| Formula | Space group | Case | Functional | Remark | Result | observed |
|---|---|---|---|---|---|---|
| HfSiSe | #129 | (100) surface, 7.1-Å-thick slab | DFT (r2SCAN) | - | electron affinity 4.74 eV | - |
| CoAg | #166 | (112̄0) surface, 4.1-Å-thick slab | DFT (PBE) | - | surface formation energy 1.17 J/m^2 | - |
| SrB₆ | #221 | (110) surface, 5.9-Å-thick slab | DFT (r2SCAN) | - | surface formation energy 2.94 J/m^2 | - |
| MnFeSe₂ | #115 | isolated sheet, thickness of 4 layers | DFT (PBEsol) | - | E_vac − E_F 4.29 eV | - |
| In₂Al₅AsP₆ | #8 | - | PET-MAD-S 1.6 (machine-learned potential) | - | Voigt–Reuss–Hill shear modulus 40.41 GPa; Young's modulus (Voigt–Reuss–Hill average) 102.3 GPa; largest normal-mode wavenumber at the simulation cell's Brillouin-zone center 437.2 cm⁻¹; ν_H 0.265; Vickers hardness H_V from an empirical formula 6.102 GPa; longitudinal sound velocity v_l (polycrystalline) 6.156 km s⁻¹ | - |
| AgLiCl₂ | #166 | (101̄0) surface, 4.3-Å-thick slab | DFT (PBE) | - | ionization potential (IP) 5.24 eV | - |
| MgAg3 | I4/mmm | (100) surface, 10.2 Å film | DFT (PBE) | doubtful: it includes the strain energy of another functional's geometry | surface formation energy 0.91 J/m^2 | - |
| ordered W₀.₅Mo₀.₅Si₂ | #12 | (100) surface, 15.6-Å-thick slab | DFT (r2SCAN) | - | density of states within about 0.2 eV of the Fermi energy 0.206 states/eV per atom | - |
| orthorhombic tridymite (SiO₂) | #20 | (110) surface, 4.4-Å-thick slab | HSE06@PBE | - | calculated smallest direct gap 7.452 eV | bulk SiO2 (P42/mnm): optical gap = 8.75 eV (single crystal, 290 K, optical absorption threshold) |
| SiC | P63/mmc | (10-10) surface, 7.4 Å film | PBE+rVV10L | doubtful: it includes the strain energy of another functional's geometry | surface formation energy 3.31 J/m^2 | SiC (phase not stated): mean surface energy = 2.8 J/m² (ceramic) |
| SrCu₂O₃ | #65 | - | DFT (PBEsol) | - | density of states within about 0.4 eV of the Fermi energy 0.301 states/eV per atom | - |
| TiAlAs | #43 | (010) surface, 11.1-Å-thick slab | PET-OMat-S (machine-learned potential) | - | surface formation energy 1.35 J/m^2 | - |